DFT results

Bi2Te3-type indium sesquitelluride, +1.2% biaxial strain parallel to (0001) | PBE+D2 | calculated electronic band gap: 0.0 eV; vs experiment: unstrained In2Te3 (α, F-43m): band gap = 1.1 eV (298 K)
WMoS₄ in P6̄m2, uniaxial [11̄00] strain of +2%, laterally clamped | DFT-PBE | calculated electronic band gap: 0.8 eV; vs experiment: unstrained WMoS4 (alloy, P63/mmc): band gap = 1.4 eV (photoluminescence at ambient conditions)